DFT results

Crystal	Symmetry	Case	Functional	Remark	Result	measured
Pb2LaF7	R-3m	-	r2SCAN+rVV10	-	formation energy -3.34 eV/atom	-
EuB8O7N4	P1	-	r²SCAN	-	density 3.21 g/cm³; energy above competing phases 57 meV/atom; cohesive energy 6.71 eV/atom; states at Fermi level 0.08 per eV per atom	-
CaY2O4	Cmcm	-	HSE	-	theoretical least direct gap 4.85 eV	-
Bi1 S3 Si1	Pc	-	r2SCAN+rVV10	-	formation energy -0.56 eV/atom	-
PuS (plutonium monosulphide)	R-3m	-	r²SCAN	-	volume 22.2 Å³/atom	PuS (Fm-3m): volume 21.14 Å³/atom (diffraction)
Cs2 O12 Sr1 V4	P4/mmm	-	GGA-PBE	-	formation energy -2.52 eV/atom	-
Cs2V2HF5	Ama2	transition: Néel	r2SCAN+U fit to orders, mean field	-	mean-field Néel temperature by the fit to orders 453 K	-
Au12S5Br2	I-42m	-	HSE	-	theoretical band gap 1.87 eV	-
La3 O10 Os2	C2/m	-	r²SCAN	-	volume 13.2 Å³/atom	volume 13.17 Å³/atom (diffraction)
Ba1 Ge2 Ir2	I4/mmm	-	r²SCAN	-	net magnetic moment 0.00 μB/atom	-
monoclinic sodium cobalt orthosilicate	-	-	r2SCAN+U	-	theoretical least direct gap 3.20 eV	-
As1 Nb1 Ru1	P-62m	-	GGA-PBEsol	-	volume 15.1 Å³/atom	-
K2 Pt1 Se2	Immm	-	r2SCAN+rVV10	-	density 5.43 g/cm³; cohesive energy 3.74 eV/atom	-
Co1 Cs1 O2	Pnma	-	HSE	-	band gap by HSE06 2.85 eV	-
LiNiO2 (lithium nickelate)	P2_1/c	-	r2SCAN+U	the crystal is unstable	energy to give off O2 2.06 eV per molecule	-
F6 Fe1 Mn1	P2/c	transition: Néel	r2SCAN+U fit to orders	-	mean-field Néel temperature by the fit to orders 326 K; Curie-Weiss temperature by the fit to orders -213 K; magnon bandwidth by the fit to orders 43 meV; magnon speed by the fit to orders 10.6 km/s	-